DFT results

monoclinic Ag2CoSnO4 in Pc was studied in PBE+U, where its volume equals 15.6 Å³/atom. Within PET-OMat-S (machine-learned potential), trigonal Ti3Ta3Al2C4 in P-3m1 is found to have a bulk modulus of 177 GPa. Within PBEsol, a two-dimensional (2D) nanosheet of WSeTe (isotropic in-plane strain of +1%) (remark: without LO-TO splitting) is found to have a top optical phonon of 281 cm-1. monoclinic SiGeP2O in P21 (+1% biaxial strain parallel to (010)) was studied in PBEsol, where its hole mass (harmonic mean over directions) equals 0.712 m_e, its energy relative to the unstrained cell equals 1.110 meV/atom and its mean in-plane stress, positive in tension equals 1.073 GPa. Within HSE06@PBE, monoclinic ordered Sn0.25Si0.75O2 in C2/m (ε_biax = -3% in the (010) plane, all other strains zero) is found to have a computed smallest direct gap of 6.212 eV. hexagonal YGa2 in P6/mmm (+3% [0001] uniaxial strain) was studied in MACE-MPA-0 (machine-learned potential), where its volume equals 21.5 Å³/atom. When unstrained YGa2 (P6/mmm) is measured, the volume is 21.10 Å³/atom (diffraction). Within PBEsol, orthorhombic BaTiSe3 in Amm2 is found to have a volume of 25.3 Å³/atom. TaSbS5 in Pm was studied in PBE, where its energy of formation equals -0.38 eV/atom. Within PBE, B2 PdAl (+0.5% biaxial strain parallel to (110)) is found to have a volume of 14.6 Å³/atom. orthorhombic In3GaP3Sb in Pmm2 (shear strain of +1.12% between the [001] and [100] directions) was studied in PBEsol, where its energy relative to the unstrained cell equals 0.398 meV/atom and its shear stress equals 0.440 GPa. Within PBEsol, TaNb3As2P2 in Pmm2 (-1.2% biaxial strain in the (001) plane) (remark: doubtful) is found to have a density of states within about 0.2 eV of the Fermi level of 0.119 states/eV per atom. GaAl2AsSb2 in Imm2 was studied in PBEsol, where its energy of formation equals -0.18 eV/atom. Within PBEsol, tetragonal Mn2HgPb in P4/mmm (remark: not the ground state; doubtful: it includes the strain energy of another functional's geometry) is found to have an energy of formation of 0.48 eV/atom. tetragonal CsNaNb2O6 in P4/mmm was studied in PBEsol, where its energy of formation equals -2.48 eV/atom. trigonal PbSiCSn in P3m1 was studied in PBEsol (remark: doubtful: the average over energy may be far from the value at the Fermi level itself, and can even change the other way), where its density of states within about 0.2 eV of the Fermi level equals 0.290 states/eV per atom. trigonal Sn2GeSeTe2 in P3m1 was studied in PBEsol, where its lowest optical phonon at the zone centre (negative if imaginary) equals 43.43 cm⁻¹. orthorhombic Ta2O5 in Cmmm (P2/m before relaxation) was studied in PBE, where its energy of formation equals -2.94 eV/atom. Measurements on Ta2O5 (phase not stated) find a formation enthalpy of -2031.8 kJ/mol. Within PBE, monoclinic PtNi4CuAl6 in Pm is found to have a volume of 12.8 Å³/atom. Within r2SCAN, trigonal MgCd2HgS4 in P3m1 is found to have a density of 4.815 g/cm³, a mean distance to the nearest neighbour of 2.514 Å, a lattice constant a of 4.138 Å, a lattice constant c of 13.44 Å and a mean distance from the Hg site to its 4 nearest neighbours of 2.563 Å. Within PBE, orthorhombic ordered PdIn0.5Al1.5 in Fmm2 (-2% biaxial strain parallel to (100)) is found to have a density of states within about 0.2 eV of the Fermi level of 0.390 states/eV per atom. rhombohedral CdB2ZrO6 in R-3 was studied in revTPSS (remark: doubtful: it includes the strain energy of another functional's geometry), where its energy of formation equals -2.44 eV/atom. Within EAM (force field), CoTi in Pm-3m (on the lattice of CoFe) is found to have a shear modulus (Hill average) of 88.15 GPa, a Young's modulus (Hill average) of 243.9 GPa, an elastic constant C11 of 382.5 GPa, an elastic constant C12 of 332.0 GPa, an elastic constant C44 of 189.4 GPa and a Poisson's ratio (Hill average) of 0.384. Experiment gives unstrained CoTi (Pm-3m) a shear modulus of 54 GPa, a Young's modulus of 143 GPa, a C11 of 203 GPa (rectangular parallelepiped resonance), a C12 of 129 GPa (rectangular parallelepiped resonance) and a C44 of 68 GPa (rectangular parallelepiped resonance). Within PBE, 33R-SiC in R3m (remark: doubtful: it includes the strain energy of another functional's geometry) is found to have an energy of formation of -0.25 eV/atom. Experimentally, SiC (cubic, beta, F-43m) has a formation enthalpy of -65.3 kJ/mol (298.15 K). Within LDA, rhombohedral InGaAl2O6 in R3 is found to have an energy of formation of -2.70 eV/atom. Within MACE-MPA-0 (machine-learned potential), Fe2CoNi in Cmmm is found to have a shear modulus (Hill average) of 56.34 GPa, a Young's modulus (Hill average) of 150.5 GPa, a Poisson's ratio (Hill average) of 0.335, a longitudinal speed of sound in a polycrystal of 5.231 km/s, a transverse speed of sound in a polycrystal of 2.604 km/s and an elastic Debye temperature of 385.9 K. fluorite-type SrCl2 was studied in PBE, where its density equals 3.010 g/cm³, its mean distance to the nearest neighbour equals 3.051 Å, its lattice constant a equals 7.046 Å and its mean distance from the Cl site to its 4 nearest neighbours equals 3.051 Å. Experiment gives SrCl2 (Fm-3m) a density of 3.05 g/cm³ (288 to 298 K) and a = 6.99 Å (CaF2 type). Within PBE, Co2NCl in P3m1 (remark: doubtful: it includes the strain energy of another functional's geometry) is found to have an energy of formation of 0.10 eV/atom. PbFCl-type LaSF was studied in GW (G0W0 from PBE), where its computed band gap equals 2.67 eV. When it is measured, the band gap is 2.8 eV (optical absorption edge). Within PBE, TiMoN in I41md (+1.6% biaxial strain in the (001) plane) is found to have a lattice constant a of 4.297 Å, a lattice constant c of 8.018 Å, a density of 7.080 g/cm³, a mean distance to the nearest neighbour of 2.051 Å, a shortest distance from Ti to its first shell of neighbours of 2.042 Å and a longest distance from Ti to its first shell of neighbours of 2.149 Å. Within PBE+U, tetragonal GdTl9Se2Te4 in I4/m is found to have a volume of 34.1 Å³/atom. Within PBEsol, tetragonal Li2CaSiO4 in I-42m (10 GPa) is found to have a volume of 9.3 Å³/atom. In experiments on Li2CaSiO4 (I-42m) at ambient pressure, the volume is 10.33 Å³/atom (diffraction). Within RPBE, tetragonal Sb2O5 in I4/mmm (lattice parameters set to Ta2O5 values) is found to have a density of states within about 0.2 eV of the Fermi level of 0.223 states/eV per atom.